Q: What does HSE06 give for Tl₂PdHgCl₆ (C2/m) (+3% shear, axes [001] and [010])?
A: The calculated minimum direct band gap is 2.933 eV.

Q: What does SCAN give for Y5Zn (P4/mmm) (remark: doubtful: it includes the strain energy of another functional's geometry)?
A: The formation energy from the elements is -0.1 eV/atom.

Q: What does PET-OMat-S (machine-learned potential) give for D022 TaNi3 (I4/mmm)?
A: The atomic volume is 12 Å^3/atom.
As measured, it has a volume of 12.26 Å³/atom (diffraction).

Task: estimate the AM05 result for WAlS4 (P21/c).
Answer: calculated band gap 0.0 eV

Task: estimate the PBEsol result for Ti₄AlN₂S (P6̄m2).
Answer: ρ(300 K) 29 micro-ohm cm

Q: What does r2SCAN give for Al₄NP₂As (Pm)?
A: The atomic volume is 18 Å^3/atom.

Q: What does r2SCAN give for NaLi₂BN₂ (I4/mmm)?
A: The formation energy from the elements is -0.9 eV/atom.

Q: What does PBEsol give for RuAuF₆ (R3̄) (remark: not the ground state)?
A: The formation energy from the elements is -1.4 eV/atom.

Task: estimate the rev-vdW-DF2 result for Rh₃Zn (Pmmm).
Answer: average DOS within approximately ±0.2 eV of the Fermi level 1.133 states/eV per atom and Fermi velocity averaged over the Fermi surface 2.805 10⁵ m/s

Task: estimate the HSE06 result for BaTa₂O₆ (P3̄1m).
Answer: calculated band gap 5.9 eV
Experiment gives BaTa2O6 (orthorhombic) a band gap of 4.1 eV.

Q: What does mBJ give for Al₂CO (P4̄m2)?
A: The me* is 0.33 m₀.

Q: What does HSE06+D3 give for Ar (P63/mmc) (at 3 GPa) (remark: without LO-TO splitting)?
A: The maximum zone-center phonon frequency (no LO-TO splitting) is 132 cm⁻¹.